First-principles data

compound & space group & case & method & volume [Å³ per atom] & lab value \\
\hline
SbNbO4 & Cmc21 & -0.8% biaxial strain in the (001) plane & GGA-PBEsol & 14 & unstrained SbNbO4 (Pna21): volume = 13.47 Å³/atom (diffraction) \\
ordered InSBr$_{0.5}$I$_{0.5}$ & Cm & - & PET-OMat-S+D3(BJ) (machine-learned potential) & 30 & - \\